## WSiC2 in P3m1, +1.5% biaxial strain in the (0001) plane
PBEsol results
cell parameter a: 3.135 Å
cell parameter along the c axis: 21.98 Å
D_calc: 8.378 g/cm3
mean nearest-neighbor separation: 1.939 Å
shortest W–neighbor distance in the first coordination shell: 1.964 Å
distance from W to its farthest first-shell neighbor: 2.111 Å

## Ga3PAsSb in P3m1
PBEsol results
lowest ω_opt(Γ) (< 0 if imaginary): 45.26 1/cm

## MnCuPO4 in Cmcm
r2SCAN results
magnetic moment: 0.00 μ_B/atom

## Sn2HfSr3O9 in P4/mmm
PBEsol results
cell volume per atom: 13.5 Å^3/atom

## MgH2 in Imma, started as Imma
LAK results
cell volume per atom: 16.4 Å^3/atom
observed: MgH2 (P42/mnm): volume = 10.27 Å³/atom (diffraction)

## SnCaO2 in P4mm
PBEsol+D3(BJ) results
remark: doubtful: it relaxed to a cell whose proportions differ from the given one's by over 8%
lowest ω_opt(Γ) (< 0 if imaginary): 178.5 1/cm

## PdCoGe2 in Pmn21
PBEsol results
D_calc: 9.042 g/cm3
mean nearest-neighbor separation: 2.382 Å
cell parameter a: 3.401 Å
unit-cell edge length b: 5.501 Å
cell parameter along the c axis: 6.099 Å
average of the 10 shortest interatomic distances from the Co site: 2.625 Å

## AuAgSe in Cmcm, on the lattice of AgAuS
PBE results
remark: doubtful: the gap is so narrow that the bands may be crossed or inverted
calculated lowest direct bandgap: 0.048 eV

## Sn2NaAs2 in R-3m
rev-vdW-DF2 results
ρλ along the c-axis: 48.92 10⁻¹⁶ Ω m²

## GeAsSe, freestanding sheet, +1% biaxial strain in its plane
LDA results
EA: 4.12 eV

## CdPbSSe in P3m1
HSE06@PBE results
remark: doubtful: the gap is so narrow that the bands may be crossed or inverted
calculated lowest direct bandgap: 0.273 eV

## PdCuNa4F8 in P-1, +2.4% biaxial strain in the (001) plane, other dimensions held
PBEsol results
magnetic moment: 0.07 μ_B/atom

## PbTaSe2S2, freestanding sheet
PBEsol results
remark: doubtful
workfunction: 5.56 eV

## Zn6SSe5 in P3m1
PBEsol results
elastic stiffness constant C13: 38.91 GPa
elastic stiffness constant C33: 128.1 GPa
elastic stiffness constant C44: 24.14 GPa
polycrystalline Poisson's ratio ν (Hill average): 0.310
v_L (polycrystal): 4.500 km s⁻¹
v_t (polycrystal): 2.361 km s⁻¹

## Ga7AlP8 in P-4m2, +2.4% biaxial strain in the (001) plane
PBEsol+D3(BJ) results
electron band mass: 0.32 mₑ

## K5LiS6 in Amm2
PBE results
D_calc: 1.816 g/cm3
mean nearest-neighbor separation: 2.598 Å
cell parameter a: 5.819 Å
unit-cell edge length b: 14.92 Å
cell parameter along the c axis: 8.314 Å
average of the 6 shortest interatomic distances from the K site: 3.213 Å